Computed values

Calculations on a nanosheet of InS (#166) (3 layers thick) with HSE06+D3 yield a computed direct band gap of 2.060 eV. Experimentally, bulk InS (orthorhombic, Pnnm) has a smallest direct gap of 2.58 eV (single crystal, 10 K, optical absorption).

With PET-MAD-S 1.6 (machine-learned potential), we obtain for a neutral magnesium vacancy (VMg) (14-fold site) in Sr4Mg3Al (#123) (32-atom host supercell, chemical potentials taken from the elemental phases) a formation enthalpy of 0.49 eV.

Calculations on W2Co3Ni3 (#155) with DFT (PBEsol) (remark: without LO-TO splitting) yield a highest phonon wavenumber at q = 0 (without LO–TO splitting) of 402 1/cm.

With DFT (r2SCAN), we obtain for a neutral palladium vacancy (VPd) (site 3 of 5) in MgPd14In (#123) (32-atom simulation cell) an average DOS within approximately ±0.4 eV of the Fermi level of 1.131 states/eV per atom.

With hybrid DFT (HSE06), we obtain for the (100) face of Au4InSnSb2 (#139) (14.1-Å-thick slab) (remark: doubtful) an average DOS within approximately ±0.2 eV of the Fermi level of 0.425 states/eV per atom.

Calculations on a neutral Nb vacancy (13-fold site) in Nb2Te (P4/nmm) (24-atom cell, Te-rich) with SevenNet-l3i5 (machine-learned potential) (remark: doubtful: it includes the strain energy of another functional's geometry) yield a formation enthalpy of 0.75 eV.

Calculations on VCr2Rh5 (#139) with PBEsol+DMFT yield a largest lasting magnetic moment of any d shell in the paramagnetic regime of 1.480 μ_B, a largest unscreened (instantaneous) d-shell local moment of 2.542 μ_B and a quasi-particle mass in units of the bare band mass of 2.173.

With optPBE-vdW, we obtain for the (10-10) face of HfNi3Zn2 (#164) (10.8-Å-thick slab) an average DOS within approximately ±0.2 eV of the Fermi level of 0.608 states/eV per atom.

Calculations on a substitutional silver impurity at the germanium site (AgGe) in Y5Ge3 (#193) (1 in every 12 substituted) with r2SCAN+SOC (remark: doubtful: it includes the strain energy of another functional's geometry) yield a substitution energy E_sub of 2.37 eV.

With DFT (PBEsol), we obtain for a neutral cobalt vacancy (VCo) in Nb2Co3Cu (#166) (24-atom host supercell, chemical potentials taken from the elemental phases) a formation enthalpy of 2.07 eV.

Calculations on the (110) face of CuBi3O6 (#10) (6.3-Å-thick slab) with hybrid DFT (HSE06) yield a surface energy γ of 0.25 J/m^2.

With DFT (PBEsol), we obtain for the (001) surface of Ir2Co5 (C2/m) (16.8 Å film) (remark: doubtful: two programs disagree under PBEsol) an average DOS within approximately ±0.2 eV of the Fermi level of 1.723 states/eV per atom.

Calculations on La3Pd2CuIn3 (P-62m) with DFT (r2SCAN) yield a formation energy per atom of -0.77 eV atom⁻¹.

With DFT (PBEsol), we obtain for a substitutional aluminum impurity at the copper site (AlCu) in orthorhombic La2CuO4 (1 in every 4 substituted) a substitution energy E_sub of -5.20 eV.

Calculations on V4Fe3CoPt2Ni6 (C2) with DFT (PBEsol) yield an average distance from Fe to its 12 nearest neighbors of 2.533 Å and an average distance from Co to its 12 nearest neighbors of 2.528 Å.

With DFT (r2SCAN), we obtain for a substitutional tungsten impurity at the nickel site (WNi) (site 1 of 2) in trilayer nickelate La4Ni3O8 (1 in every 6 substituted) (remark: doubtful: differences from other cells or methods may come from unequal k-meshes, smearings or other settings) a maximum site-projected spin moment of 1.177 μ_B.

Calculations on SrMnIrP2 (#119) with MACE-MPA-0 (machine-learned potential) yield a formation energy per atom of -0.84 eV atom⁻¹.

With DFT (PBEsol), we obtain for the (010) surface of Ga2PSb (C2/m) (5.5 Å film) a mean distance to the closest neighbouring atom of 2.540 Å, a film thickness measured between the outermost atomic centers of 3.833 Å and a closest atom–atom distance of 2.403 Å.

With DFT (PBEsol), we obtain for a substitutional bismuth impurity at the titanium site (BiTi) in K2TiS3 (#15) (1 in every 4 substituted) a computed max. energy gap near E_F of 0.735 eV and a computed HOMO-LUMO energy gap ΔE_HL of 0.000 eV.

With r2SCAN+SOC, we obtain for WC-type RuB an average DOS within approximately ±0.2 eV of the Fermi level of 0.263 states/eV per atom and an average electron speed at the Fermi level of 6.961 10⁵ m/s.

With PET-OMat-S (machine-learned potential), we obtain for YNiCuZn (#160) a formation energy per atom of -0.33 eV atom⁻¹.

With DFT (r2SCAN), we obtain for a substitutional tin impurity at the bismuth site (SnBi) in K4Na2AsBi (#187) (1 in every 4 substituted) (remark: doubtful: the moment doesn't fit the electron count, so bands are partly filled on this k-mesh) a net spin magnetisation per cell of 1.171 μ_B and a maximum site-projected spin moment of 0.320 μ_B.

Calculations on a neutral platinum antisite on the indium site (PtIn) in Pt6AgIn (#123) (32-atom host supercell, chemical potentials taken from the elemental phases) with DFT (PBEsol) yield a formation enthalpy of 1.30 eV.

With DFT (PBEsol), we obtain for Ga substituting for Sn in YRh5SnP2 (P4/mmm) (1 in 4) an average DOS within approximately ±0.4 eV of the Fermi level of 0.474 states/eV per atom.

Calculations on a substitutional selenium impurity at the sulfur site (SeS) (next to 1 Ag, 3 Ba and 2 Bi) in Ba2Ag5BiS6 (#12) (1 in every 18 substituted) with hybrid DFT (HSE06) yield a computed max. energy gap near E_F of 2.084 eV and a computed HOMO-LUMO energy gap ΔE_HL of 2.084 eV.

Calculations on the (101) surface of Zr4PtGa (P4/mcc) (4.2 Å film) with DFT (PBEsol) yield a surface energy γ of 1.87 J/m^2.

With r2SCAN+SOC, we obtain for ordered Ba0.2Ca0.8Te0.4Se0.6 (#8) (remark: doubtful: it includes the strain energy of another functional's geometry) a formation energy referenced to the C2/m phases of BaCa4Te5 and BaCa4Se5 of 22.88 meV atom⁻¹.

Calculations on a (10-10) film of CrPdP (about 11 Å thick) with v2-sregTM yield an average DOS within approximately ±0.2 eV of the Fermi level of 0.336 states/eV per atom, a spin polarization near E_F of 58.39 % and a maximum site-projected spin moment of 3.435 μ_B.

Calculations on RbSe3 (#2) with DFT (PBEsol) (remark: doubtful: it relaxed to a cell whose proportions differ from the given one's by over 8%) yield a V/N of 31.1 A^3/atom.

Calculations on the (100) face of Sc5SiSe4 (#87) (17.1-Å-thick slab) with DFT (r2SCAN) yield a surface energy γ of 0.93 J/m^2.

Calculations on the (110) face of La2IrPd (#123) (10.1-Å-thick slab) with HSEsol yield an average DOS within approximately ±0.2 eV of the Fermi level of 0.515 states/eV per atom.

With r2SCAN+SOC, we obtain for a substitutional gold impurity at the copper site (AuCu) in CaMgCu (#129) (Au doping level: 12.5%) an average DOS within approximately ±0.4 eV of the Fermi level of 0.535 states/eV per atom.